| formula | symmetry | method | mean atomic volume [Å³/atom] | experimental value |
|---|---|---|---|---|
| Ta<sub>3</sub>GeSi<sub>5</sub> | C2, monoclinic | PET-MAD-S 1.6 (machine-learned potential) | 14.5 | - |
| K<sub>5</sub>AuAs<sub>2</sub> | P6<sub>3</sub>/mmc, hexagonal | DFT (PBEsol) | 33.5 | volume = 34.15 Å³/atom (diffraction) |
| rock-salt BaS | Fm-3m, cubic | PET-OMAD-S (machine-learned potential) | 31.9 | volume = 32.58 Å³/atom (diffraction) |
| Sc6AlInN8 | P2/m | DFT (PBE) | 11.4 | - |